With OFR2, we obtain for PdAu6Sn (space group I4/mmm) a density of states within about 0.2 eV of the Fermi level of 0.260 states/eV per atom.
With DFT (r2SCAN), we obtain for tetragonal Zr₂CoPtCu₂Al₂ (space group P4̄m2) a lattice constant a of 4.380 Å, a lattice constant c of 6.297 Å, a density of 8.490 g/cm³ and a mean distance to the nearest neighbour of 2.671 Å.
Calculations on cubic Co₃Sb (space group Pm3̄m) with PET-OMat-S (machine-learned potential) yield a volume of 12.7 Å³ per atom.
Calculations on LaIrAs (space group I41md) (-3% uniaxial strain along [100]) with DFT (PBEsol) yield an energy relative to the unstrained cell of 4.497 meV/atom and a uniaxial stress, positive in tension of -2.269 GPa.
Calculations on tetragonal Cs₃FeO₄ (space group I4/mmm) with hybrid DFT (HSE06) yield a net moment of 0.62 μB per atom.
Calculations on tetragonal Li₈In (space group I4/mmm) with DFT (PBEsol) yield a reflectance at 589 nm of 79.60 %, a refractive index at 589 nm of 0.653, an extinction coefficient at 589 nm of 3.175, a refractive index at 193 nm of 0.401 and an extinction coefficient at 193 nm of 1.086.
With PET-OMat-S (machine-learned potential), we obtain for orthorhombic GaAlPSb (space group Pmc2₁) a volume of 25.2 Å³ per atom.
Calculations on monoclinic Hf₁₀PdPt (space group C2/m) with PET-OMAD-S (machine-learned potential) (remark: without LO-TO splitting) yield a top optical phonon of 149 cm⁻¹.
Calculations on ScGaO3 (space group R-3) with MACE-MPA-0 (machine-learned potential) yield a lowest optical phonon at the zone centre (negative if imaginary) of 162.8 cm⁻¹.
With r2SCAN+rVV10, we obtain for HgSnSeTe (space group P4/mmm) a volume of 27.2 Å³ per atom.
With GW (G0W0@HSE06), we obtain for tetragonal ScNbO₄ (space group P4̄m2) a theoretical band gap of 3.47 eV. Experiment gives ScNbO4 (monoclinic wolframite-type, P2/c) a band gap of 4.8 eV (powder, UV-vis diffuse reflectance).
With DFT (PBEsol), we obtain for cubic IrPb₂ (space group Fm3̄m) a density of states within about 0.2 eV of the Fermi level of 0.402 states/eV per atom and a mean Fermi velocity of 7.622 10⁵ m/s.
With DFT (PBEsol), we obtain for Zr2GeP3 (space group P-4m2) a density of states within about 0.2 eV of the Fermi level of 0.295 states/eV per atom.
With DFT (r2SCAN), we obtain for orthorhombic TiNbCo₂Cu (space group Cmmm) a volume of 13.4 Å³ per atom.
With mTASK, we obtain for tetragonal HfV₂WO₁₀ (space group P4) a median energy of the optical transitions of 6.363 eV.
With AM05, we obtain for triclinic NiAsO₂ (space group P1) (without spin polarization) a density of states within about 0.4 eV of the Fermi level of 0.524 states/eV per atom.
With DFT (PBEsol), we obtain for TaFeB2 (space group Pnma) a volume of 9.4 Å³ per atom.
With DFT (PBEsol), we obtain for trigonal Ca₂TeF₂ (space group P3̄m1) (under biaxial strain of -1% in the (112̄0) plane) a mean electron mass of 0.54 electron masses.
Calculations on orthorhombic Gd₄PtHg₂Ga (space group Pmmm) (-2.25% uniaxial deformation along [010]) with DFT (r2SCAN) yield a net moment of 3.68 μB per atom.
Calculations on orthorhombic AgF₂ (space group Immm) (ε_biax = +4.5% in the (010) plane, all other strains zero) with MS-B86bl yield a density of states within about 0.2 eV of the Fermi level of 0.427 states/eV per atom and a mean Fermi velocity of 2.730 10⁵ m/s.
Calculations on trigonal Ba₃Ta₂CrO₉ (space group P3̄m1) (-1% uniaxial deformation along [0001]) with r2SCAN-L yield a net moment of 0.13 μB per atom.
Calculations on a two-dimensional structure of ScGeBiTe₄ (+3% equibiaxial in-plane strain) with hybrid DFT (HSE06) yield a theoretical band gap of 1.10 eV.
With LAK, we obtain for Zr3NbCN3 (space group Amm2) (remark: doubtful: it includes the strain energy of another functional's geometry) an energy of formation of -1.47 eV per atom.
With r2SCAN+SOC, we obtain for trigonal NbWMn₄ (space group P3̄m1) (under biaxial strain of +3% in the (0001) plane) an energy relative to the unstrained cell of 31.32 meV/atom and a mean in-plane stress, positive in tension of 13.12 GPa.
Calculations on triclinic MnPd₄Ni (space group P1̄) with DFT (PBEsol) yield a net moment of 0.15 μB per atom.
With DFT (r2SCAN), we obtain for Pt5Cu3 (space group Cmmm) a volume of 14.0 Å³ per atom.
With DFT (PBEsol), we obtain for orthorhombic Pd₂Mn (space group Pnma) (remark: not the ground state; doubtful: the average over energy may be far from the value at the Fermi level itself, and can even change the other way) a density of states within about 0.4 eV of the Fermi level of 0.679 states/eV per atom.
Calculations on Ta3NbW2Pt2 (space group Pmm2) with hybrid DFT (HSE06) yield a volume of 16.7 Å³ per atom.
With SevenNet-l3i5 (machine-learned potential), we obtain for tetragonal Ta₂V₂Cr₇FeMo₄ (space group I4̄2m) a lowest optical phonon at the zone centre (negative if imaginary) of 94.71 cm⁻¹.
Calculations on post-perovskite Fe2O3 (space group Cmcm) (-1.2% biaxial strain in the (010) plane) with DFT (r2SCAN) yield a density of states within about 0.2 eV of the Fermi level of 0.254 states/eV per atom, a spin polarisation near the Fermi level of 50.19 %, a largest spin moment on one atom of 4.102 μB, an energy relative to the unstrained cell of 3.312 meV/atom and a mean in-plane stress, positive in tension of -4.123 GPa. When unstrained Fe2O3 (α, R-3c) is measured, the ordered moment is 4.9 μB (for Fe).
With DFT (r2SCAN), we obtain for orthorhombic MoAg₂Co (space group Cmcm) (in the unit cell of MoIr₂Co) a density of states within about 0.2 eV of the Fermi level of 0.984 states/eV per atom.
Calculations on orthorhombic Ru₂AgCu₃ (space group Amm2) (+3% uniaxial deformation along [001]) with DFT (r2SCAN) yield a theoretical band gap of 0.00 eV.